First-principles data

Within r²SCAN, Tl3NbO4 [No. 44] (at a pressure of 2 GPa) is found to have a unit-cell parameter a of 6.093 Å, a unit-cell edge length b of 8.260 Å, a unit cell dimension c of 6.344 Å, a density ρ of 8.010 g/cm³, a mean nearest-neighbour distance of 2.066 Å and a min. Tl–1NN distance of 2.418 Å.
Nb2Pd [No. 129] (at a pressure of 2 GPa) was studied in r²SCAN, where its unit-cell parameter a equals 3.289 Å, its unit cell dimension c equals 9.332 Å, its density ρ equals 9.614 g/cm³, its mean nearest-neighbour distance equals 2.744 Å and its mean distance d_avg of the 8 nearest atoms from the Nb site equals 2.819 Å.
Zn2GaPN4 [No. 82] was studied in r²SCAN, where its unit-cell parameter a equals 4.474 Å, its unit cell dimension c equals 8.480 Å, its density ρ equals 5.625 g/cm³ and its mean nearest-neighbour distance equals 1.785 Å.
Within HSE, ScCuO2 [No. 12] is found to have a unit-cell parameter a of 5.591 Å, a unit-cell edge length b of 3.228 Å, a unit cell dimension c of 6.001 Å, a density ρ of 4.534 g/cm³, a mean nearest-neighbour distance of 1.908 Å and an average bond length from Cu to its 2 closest atoms of 1.837 Å.
Within r²SCAN, Pd2AgZn [No. 225] (at a pressure of 8 GPa) is found to have a unit-cell parameter a of 6.123 Å, a density ρ of 11.17 g/cm³, a mean nearest-neighbour distance of 2.651 Å, a min. Pd–1NN distance of 2.651 Å, a largest Pd–ligand distance in the first coordination shell of 2.651 Å and a relative volume variation of -4.645 %.
Within r2SCAN+D3(BJ), HfSn2S5Se [No. 8] (-3% [001] uniaxial strain) is found to have a unit-cell parameter a of 13.78 Å, a unit-cell edge length b of 3.675 Å, a unit cell dimension c of 8.540 Å, a density ρ of 5.195 g/cm³, a mean nearest-neighbour distance of 2.561 Å and a min. S–1NN distance of 2.523 Å.
Within HSE, BaSiF6 [R-3m] (+1% uniaxial strain along [0001]) is found to have a unit-cell parameter a of 7.238 Å, a unit cell dimension c of 7.086 Å, a density ρ of 4.330 g/cm³, a mean nearest-neighbour distance of 1.834 Å, a min. Ba–1NN distance of 2.817 Å and a largest Ba–ligand distance in the first coordination shell of 2.888 Å. Measurements on unstrained BaSiF6 (R-3m) find a = 7.185, c = 7.01 Å (298 K, X-ray powder diffraction) and a density of 4.279 g/cm³ (288 K).
Within r2SCAN+D3(BJ), TiSnS4 [P3m1] (-1% biaxial strain in the (0001) plane) is found to have a unit-cell parameter a of 3.509 Å, a unit cell dimension c of 11.82 Å, a density ρ of 3.885 g/cm³, a mean nearest-neighbour distance of 2.484 Å, a min. S–1NN distance of 2.439 Å and a largest S–ligand distance in the first coordination shell of 2.529 Å.
Sc2MnAuC [P4/mmm] (at 2 GPa) was studied in r²SCAN (remark: not the ground state), where its unit-cell parameter a equals 4.512 Å, its unit cell dimension c equals 3.904 Å, its density ρ equals 7.393 g/cm³, its mean nearest-neighbour distance equals 2.280 Å, its min. C–1NN distance equals 1.952 Å and its largest C–ligand distance in the first coordination shell equals 1.952 Å.
TaAgAl [No. 74] was studied in r²SCAN, where its unit-cell parameter a equals 5.190 Å, its unit-cell edge length b equals 5.232 Å, its unit cell dimension c equals 7.186 Å, its density ρ equals 10.75 g/cm³, its mean nearest-neighbour distance equals 2.699 Å and its average bond length from Ag to its 6 closest atoms equals 2.581 Å.
Na3TeF [No. 221] was studied in r²SCAN, where its unit-cell parameter a equals 4.668 Å, its density ρ equals 3.520 g/cm³, its mean nearest-neighbour distance equals 2.527 Å, its min. Te–1NN distance equals 3.300 Å and its largest Te–ligand distance in the first coordination shell equals 3.300 Å. Experimentally, it has a = 4.703 Å (powder, X-ray diffraction).
Within r²SCAN, Au5Ag [No. 65] (+0.5% [010] uniaxial strain) is found to have a unit-cell parameter a of 4.076 Å, a unit-cell edge length b of 12.60 Å, a unit cell dimension c of 4.084 Å, a density ρ of 17.30 g/cm³, a mean nearest-neighbour distance of 2.885 Å and a min. Ag–1NN distance of 2.885 Å.
Ca3SiO [Imma] was studied in HSE, where its unit-cell parameter a equals 6.645 Å, its unit-cell edge length b equals 9.400 Å, its unit cell dimension c equals 6.668 Å, its density ρ equals 2.620 g/cm³ and its mean nearest-neighbour distance equals 2.508 Å. In experiments on it, a = 6.668, b = 9.43, c = 6.668 Å (single crystal, 295 K, single-crystal XRD, on the paper's own axes).
Within r²SCAN, K4H2ClBr [P2/m] (at 6 GPa) is found to have a unit-cell parameter a of 6.896 Å, a unit-cell edge length b of 3.985 Å, a unit cell dimension c of 6.872 Å, a density ρ of 2.555 g/cm³, a mean nearest-neighbour distance of 2.722 Å and a min. K–1NN distance of 2.622 Å.
Within r²SCAN, TiIr [No. 65] (-1.5% equibiaxial strain in (001)) is found to have a unit-cell parameter a of 5.848 Å, a unit-cell edge length b of 6.740 Å, a unit cell dimension c of 2.953 Å, a density ρ of 13.70 g/cm³, a mean nearest-neighbour distance of 2.641 Å and a min. Ir–1NN distance of 2.641 Å.
Within r²SCAN, Ru5Ni [No. 187] (at a pressure of 20 GPa) is found to have a unit-cell parameter a of 2.638 Å, a unit cell dimension c of 12.32 Å, a density ρ of 12.61 g/cm³, a mean nearest-neighbour distance of 2.539 Å, a min. Ni–1NN distance of 2.499 Å and a largest Ni–ligand distance in the first coordination shell of 2.638 Å.
MgLaNi2P2 [No. 164] was studied in r²SCAN, where its unit-cell parameter a equals 3.973 Å, its unit cell dimension c equals 7.026 Å, its density ρ equals 5.921 g/cm³, its mean nearest-neighbour distance equals 2.482 Å, its min. La–1NN distance equals 3.049 Å and its largest La–ligand distance in the first coordination shell equals 3.513 Å.
Within r²SCAN, YAgSeTe [No. 166] is found to have a unit-cell parameter a of 4.604 Å, a unit cell dimension c of 35.72 Å, a density ρ of 6.128 g/cm³ and a mean nearest-neighbour distance of 2.816 Å.
Within GGA-PBEsol, Ti3Mn2Fe [No. 123] (+3% equibiaxial strain in (001)) is found to have a unit-cell parameter a of 3.021 Å, a unit cell dimension c of 8.660 Å, a density ρ of 6.500 g/cm³, a mean nearest-neighbour distance of 2.577 Å, a min. Fe–1NN distance of 2.578 Å and a largest Fe–ligand distance in the first coordination shell of 2.578 Å.
Ag2AlBS4 [I-4] (+1.5% biaxial strain in the (001) plane) was studied in r²SCAN, where its unit-cell parameter a equals 5.674 Å, its unit cell dimension c equals 9.338 Å, its density ρ equals 4.218 g/cm³, its mean nearest-neighbour distance equals 2.146 Å, its min. Al–1NN distance equals 2.268 Å and its largest Al–ligand distance in the first coordination shell equals 2.268 Å.
Within r²SCAN, Mg2SSe [No. 166] (at a pressure of 2.5 GPa) is found to have a unit-cell parameter a of 3.728 Å, a unit cell dimension c of 18.27 Å, a density ρ of 3.616 g/cm³, a mean nearest-neighbour distance of 2.620 Å, a min. Se–1NN distance of 2.671 Å and a largest Se–ligand distance in the first coordination shell of 2.671 Å.
Within r²SCAN, Au2CrO2 [P-3m1] is found to have a unit-cell parameter a of 2.926 Å, a unit cell dimension c of 8.818 Å, a density ρ of 12.14 g/cm³, a mean nearest-neighbour distance of 2.082 Å, a min. O–1NN distance of 1.959 Å and a largest O–ligand distance in the first coordination shell of 1.959 Å.
Si2Te [Cmcm] (at 2 GPa) was studied in r2SCAN+rVV10, where its unit-cell parameter a equals 3.934 Å, its unit-cell edge length b equals 19.76 Å, its unit cell dimension c equals 3.808 Å, its density ρ equals 4.124 g/cm³ and its mean nearest-neighbour distance equals 2.402 Å.
Within r²SCAN, RhCoP [F-43m] is found to have a unit-cell parameter a of 5.327 Å, a density ρ of 8.472 g/cm³ and a mean nearest-neighbour distance of 2.307 Å.
PtNi2Si4 [No. 166] (at a pressure of 9 GPa) was studied in r²SCAN, where its unit-cell parameter a equals 3.611 Å, its unit cell dimension c equals 24.11 Å, its density ρ equals 7.772 g/cm³, its mean nearest-neighbour distance equals 2.302 Å, its min. Pt–1NN distance equals 2.483 Å and its largest Pt–ligand distance in the first coordination shell equals 2.520 Å.
Ca3AuN [No. 221] was studied in r²SCAN, where its unit-cell parameter a equals 4.804 Å, its density ρ equals 4.961 g/cm³ and its mean nearest-neighbour distance equals 2.601 Å. In the lab, it shows a = 4.822 Å (diffraction).
In2BiSbSe4 [No. 10] (-0.8% equibiaxial strain in (001)) was studied in r²SCAN, where its unit-cell parameter a equals 7.285 Å, its unit-cell edge length b equals 4.204 Å, its unit cell dimension c equals 7.619 Å, its density ρ equals 6.576 g/cm³, its mean nearest-neighbour distance equals 2.979 Å and its min. Bi–1NN distance equals 2.971 Å.
La2CoSn [No. 160] (-0.8% equibiaxial strain in (11-20)) was studied in r²SCAN, where its unit-cell parameter a equals 4.599 Å, its unit cell dimension c equals 16.45 Å, its density ρ equals 7.476 g/cm³, its mean nearest-neighbour distance equals 2.877 Å, its min. La–1NN distance equals 3.010 Å and its largest La–ligand distance in the first coordination shell equals 3.708 Å.
SnPb5Te6 [No. 162] was studied in r²SCAN, where its unit-cell parameter a equals 7.853 Å, its unit cell dimension c equals 7.880 Å, its density ρ equals 7.578 g/cm³ and its mean nearest-neighbour distance equals 3.257 Å.
Within HSE, Rb3Au2I [No. 71] is found to have a unit-cell parameter a of 5.122 Å, a unit-cell edge length b of 7.274 Å, a unit cell dimension c of 15.40 Å, a density ρ of 4.499 g/cm³, a mean nearest-neighbour distance of 3.591 Å and an average bond length from Rb to its 6 closest atoms of 3.630 Å.
Within r²SCAN, LaTiNO2 [No. 24] is found to have a unit-cell parameter a of 5.614 Å, a unit-cell edge length b of 5.629 Å, a unit cell dimension c of 7.778 Å, a density ρ of 6.291 g/cm³ and a mean nearest-neighbour distance of 2.078 Å.
N3Cl [No. 36] was studied in HSE06+D3, where its unit-cell parameter a equals 5.757 Å, its unit-cell edge length b equals 11.75 Å, its density ρ equals 1.737 g/cm³, its mean nearest-neighbour distance equals 1.305 Å, its min. Cl–1NN distance equals 1.719 Å and its largest Cl–ligand distance in the first coordination shell equals 1.719 Å.